First-principles data

Task: estimate the GFN1-xTB (tight binding) result for Sn2Ge3Si3 (Cm).
Answer: cell volume per atom 25 Å^3/atom

Task: estimate the WC result for Cs₂PtF₄Cl₂ (I4/mmm) (+2% axial strain in the [001] direction).
Answer: cell volume per atom 21 Å^3/atom

Task: estimate the r2SCAN meta-GGA result for Rb₂CdF₂Cl₂ (I4/mmm).
Answer: cell volume per atom 24 Å^3/atom

Task: estimate the optPBE-vdW result for Sr₂CuAg₃Te₄ (C222).
Answer: cell volume per atom 28 Å^3/atom

Task: estimate the r2SCAN+D3(BJ) result for Ti₄SnGeAs₂Te₄ (I4̄2m) (P = 1.5 GPa).
Answer: cell volume per atom 20 Å^3/atom

Q: What does DFT (PBEsol) give for Pt₃IrSi₂ (P4̄m2)?
A: The cell volume per atom is 15 Å^3/atom.

Task: estimate the r2SCAN meta-GGA result for HfNbTa₂Ge₂ (Cmcm).
Answer: cell volume per atom 18 Å^3/atom

Measurements on unstrained RuO2 (P42/mnm) find a volume of 10.46 Å³/atom (diffraction).
Q: What does HSE12s give for rutile ruthenia (+1.5% axial strain in the [100] direction)?
A: The cell volume per atom is 10 Å^3/atom.

Task: estimate the SevenNet-0 (machine-learned potential) result for Cu₂Ga₂SSe₃ (C2).
Answer: cell volume per atom 22 Å^3/atom

In experiments on As2S3 (P21/c), the volume is 23.14 Å³/atom (diffraction).
Q: What does r2SCAN+D3(BJ) give for As2S3 (Pnma)?
A: The cell volume per atom is 22 Å^3/atom.

Q: What does HSE06 hybrid DFT give for ordered W₀.₄Mo₀.₆ (R3̄m)?
A: The cell volume per atom is 16 Å^3/atom.

Task: estimate the DFT (PBEsol) result for LaRhSiN (P4/nmm).
Answer: cell volume per atom 16 Å^3/atom

Task: estimate the HSE06 hybrid DFT result for ordered CdS₀.₈Se₀.₂ (Cm) (+4.5% axial strain in the [010] direction).
Answer: cell volume per atom 26 Å^3/atom

Q: What does DFT (PBEsol) give for La₃Y₃InGa₂Ge₃ (C2)?
A: The cell volume per atom is 25 Å^3/atom.

Task: estimate the SevenNet-l3i5 (machine-learned potential) result for ordered Cd₀.₅Zn₀.₅Se (R3m) (+2% (0001) biaxial strain).
Answer: cell volume per atom 27 Å^3/atom

Task: estimate the rVV10 result for AgC₂SeSO₆F₆ (P1).
Answer: cell volume per atom 14 Å^3/atom

Task: estimate the DFT (PBEsol) result for In3Ga (Pm-3m).
Answer: cell volume per atom 24 Å^3/atom

In experiments on Cu3SbSe4 (I-42m), the volume is 22.59 Å³/atom (diffraction).
Task: estimate the r2SCAN meta-GGA result for Cu3SbSe4 (I-42m).
Answer: cell volume per atom 23 Å^3/atom

Q: What does OFR2 give for SrMg₂N₂ (P3̄m1) (-0.75% axial strain in the [11̄00] direction)?
A: The cell volume per atom is 14 Å^3/atom.

Q: What does GFN1-xTB (tight binding) give for SnSi₂Ge₃ (I4̄m2) (+1% axial strain in the [001] direction)?
A: The cell volume per atom is 25 Å^3/atom.

Q: What does PET-OMAD-S (machine-learned potential) give for ordered In₀.₄Al₀.₆Sb (I4̄m2)?
A: The cell volume per atom is 31 Å^3/atom.

Q: What does DFT-LDA give for L10 titanium monoaluminide?
A: The cell volume per atom is 15 Å^3/atom.

Q: What does r2SCAN meta-GGA give for Cd4HgS5 (R3m)?
A: The cell volume per atom is 26 Å^3/atom.

Experiment gives unstrained VTe2 (C2/m) a volume of 24.47 Å³/atom (diffraction).
Task: estimate the rVV10 result for vanadium(IV) telluride (VTe₂) (P6̄m2) (-1% (0001) biaxial strain).
Answer: cell volume per atom 27 Å^3/atom

Task: estimate the DFT-LDA result for Nb₂TaIr (P4₂/mmc).
Answer: cell volume per atom 17 Å^3/atom

Task: estimate the HSE06 hybrid DFT result for AuCuInGaTe₄ (I4̄).
Answer: cell volume per atom 30 Å^3/atom

Task: estimate the DFT (PBEsol) result for NaBaLaBr₆ (P3).
Answer: cell volume per atom 29 Å^3/atom

Task: estimate the HSE06 hybrid DFT result for Mg₂In₃ (R3̄m).
Answer: cell volume per atom 24 Å^3/atom

Task: estimate the r2SCAN+SOC result for dihafnium silicide (Hf₂Si) (I4/mcm).
Answer: cell volume per atom 18 Å^3/atom

Task: estimate the DFT-LDA result for VAl2 (P6/mmm).
Answer: cell volume per atom 14 Å^3/atom

Q: What does DFT (PBEsol) give for MgTi₂Mo (P4/mmm)?
A: The cell volume per atom is 17 Å^3/atom.

As measured, LiNbO3 (R-3) has a volume of 11.26 Å³/atom (diffraction).
Task: estimate the CHGNet 0.3.0 (machine-learned potential) result for ilmenite lithium metaniobate.
Answer: cell volume per atom 12 Å^3/atom